Calculated properties

Q: What does r2SCAN give for Ge₂CO₆ in C2, monoclinic (shear strain of +3% between the [010] and [100] directions)?
A: The harmonic mean of the directional hole effective masses is 3.570 m_0.

Q: What does PBE give for an isolated sheet of Pb₂SSe (remark: doubtful)?
A: The harmonic mean of the directional hole effective masses is 0.220 m_0.

Q: What does BLYP give for TaVO5 in P2/m (at 20 GPa)?
A: The harmonic mean of the directional hole effective masses is 1.807 m_0.

Q: What does PBE give for Sn₂GeSiO₈ in Pm, monoclinic (+1.5% biaxial strain parallel to (001), zero out-of-plane strain)?
A: The harmonic mean of the directional hole effective masses is 1.644 m_0, the strain energy is 6.234 meV atom⁻¹ and the ⟨σ_∥⟩ (tension positive) is 6.528 GPa.

Task: estimate the r2SCAN+rVV10 result for NbOCl₃ in P4₂/mnm, tetragonal (at a pressure of 1.5 GPa).
Answer: harmonic mean of the directional hole effective masses 1.452 m_0

Q: What does GLLB-SC give for SnGe₃Se₃Te in Pm, monoclinic?
A: The harmonic mean of the directional hole effective masses is 0.408 m_0.

Q: What does PBE give for Sn4Se5S3 in Cm (-0.5% uniaxial strain along [100]) (remark: doubtful)?
A: The harmonic mean of the directional hole effective masses is 0.662 m_0.

Task: estimate the PBE result for ScYAl2O6 in P-3m1 (-3% biaxial strain in the (0001) plane).
Answer: harmonic mean of the directional hole effective masses 1.224 m_0, strain energy 18.12 meV atom⁻¹ and ⟨σ_∥⟩ (tension positive) -8.880 GPa

Task: estimate the rSCAN result for orthorhombic GeS (+2% (100) biaxial strain).
Answer: harmonic mean of the directional hole effective masses 0.495 m_0
Experimentally, unstrained GeS (orthorhombic layered, Pnma) has a hole mass of 2.44 m_e (along c, 77 K, ARPES).

Q: What does PBE give for TlCu7O4 in P2/m?
A: The harmonic mean of the directional hole effective masses is 1.237 m_0.

Q: What does r2SCAN give for Ga₃Al₂N₅ in R3m, rhombohedral (+1.5% biaxial strain parallel to (0001), zero out-of-plane strain)?
A: The harmonic mean of the directional hole effective masses is 0.564 m_0, the strain energy is 7.581 meV atom⁻¹ and the ⟨σ_∥⟩ (tension positive) is 7.349 GPa.

Task: estimate the r2SCAN result for Al₄SiO₈ in C2/m, monoclinic (at a pressure of 1.5 GPa).
Answer: harmonic mean of the directional hole effective masses 6.027 m_0

Q: What does rev-vdW-DF2 give for Zn₄SeTe₃ in P4mm, tetragonal?
A: The harmonic mean of the directional hole effective masses is 0.260 m_0.

Q: What does PBE give for tetragonal K₂SnCl₆ (-1.5% strain applied along the [001] axis) (remark: doubtful)?
A: The harmonic mean of the directional hole effective masses is 1.786 m_0.

Task: estimate the PBEsol result for SnSeO₄ in Pnma, orthorhombic.
Answer: harmonic mean of the directional hole effective masses 1.280 m_0, G_Hill 11.02 GPa, Young's modulus (Voigt–Reuss–Hill average) 28.27 GPa, VRH Poisson's ratio 0.283 and polycrystalline longitudinal sound velocity 2.789 km/s

Q: What does PBE give for TiSi₂C₃ in P3m1, trigonal (+2% strain applied along the [0001] axis)?
A: The harmonic mean of the directional hole effective masses is 0.748 m_0, the strain energy is 5.056 meV atom⁻¹ and the σ_uniaxial (tensile > 0) is 7.193 GPa.

Task: estimate the AM05 result for SnGeSi2O8 in Pmmm (+0.5% uniaxial strain along [010]).
Answer: harmonic mean of the directional hole effective masses 1.339 m_0

Task: estimate the revPBE result for CdHgZn2S4 in P3m1.
Answer: harmonic mean of the directional hole effective masses 0.361 m_0

Q: What does LDA give for YSc₂In₂N₅ in R3m, rhombohedral?
A: The harmonic mean of the directional hole effective masses is 0.409 m_0.

Q: What does PBEsol give for Sn₃SiO₈ in P2/m, monoclinic?
A: The harmonic mean of the directional hole effective masses is 1.551 m_0.

Task: estimate the AM05 result for Sr₂ZrPbO₆ in P4/mmm, tetragonal (remark: doubtful).
Answer: harmonic mean of the directional hole effective masses 0.569 m_0

Q: What does MS2 give for cubic perovskite PbSnO3 in Pm-3m (remark: doubtful)?
A: The harmonic mean of the directional hole effective masses is 1.450 m_0.

Q: What does PBEsol give for CaH₁₂O₆Br₂ in P321, trigonal (+1% strain applied along the [0001] axis) (remark: doubtful)?
A: The harmonic mean of the directional hole effective masses is 1.325 m_0.

Q: What does rev-vdW-DF2 give for an isolated sheet of InGaSe₂ (-0.75% in-plane biaxial strain)?
A: The harmonic mean of the directional hole effective masses is 3.967 m_0.

Task: estimate the LAK result for BaSrZrTiO₆ in Pmm2, orthorhombic.
Answer: harmonic mean of the directional hole effective masses 1.389 m_0

Task: estimate the r2SCAN result for GaAl4P5 in Cm.
Answer: harmonic mean of the directional hole effective masses 0.339 m_0

Task: estimate the r2SCAN result for AlGa3O6 in R3 (on the lattice of Sc3AlO6).
Answer: harmonic mean of the directional hole effective masses 1.672 m_0

Q: What does PBEsol give for Cd₄SeTe₃ in P3m1, trigonal (-2% (0001) biaxial strain) (remark: doubtful: the gap is so narrow that the bands may be inverted)?
A: The harmonic mean of the directional hole effective masses is 0.118 m_0.

Task: estimate the mBJ result for GeC3O8 in C2 (+3% uniaxial strain along [100]).
Answer: harmonic mean of the directional hole effective masses 2.646 m_0

Q: What does PBEsol give for SnSiO₄ in P2₁, monoclinic (shear strain of +0.75% between the [001] and [010] directions) (remark: doubtful)?
A: The harmonic mean of the directional hole effective masses is 5.277 m_0.

Task: estimate the LDA result for In₂BN₃ in P6₃mc, hexagonal.
Answer: harmonic mean of the directional hole effective masses 0.201 m_0

Task: estimate the PBEsol result for LaLuO₃ in R3̄c, rhombohedral.
Answer: harmonic mean of the directional hole effective masses 0.913 m_0